Simulation summary

r²SCAN+D4 run on MoSi2-type Al2Os finished: unit-cell parameter a = 3.149 Å, unit cell dimension c = 8.287 Å [measured: a = 3.162, c = 8.302 Å]
rVV10 run on CsCl-type AuEr finished: unit-cell parameter a = 3.590 Å [measured: a = 3.527 Å (diffraction)]
r²SCAN+rVV10 run on defect chalcopyrite zinc thiogallate finished: unit-cell parameter a = 5.276 Å, unit cell dimension c = 10.345 Å [measured: a = 5.274, c = 10.44 Å (defect chalcopyrite, 298 K, structure assignment uncertain)]
rev-vdW-DF2 run on Sr3Cu2Sc2O5S2 (space group I4/mmm) finished: unit-cell parameter a = 4.072 Å, unit cell dimension c = 25.784 Å [measured: a = 4.076, c = 25.985 Å (diffraction)]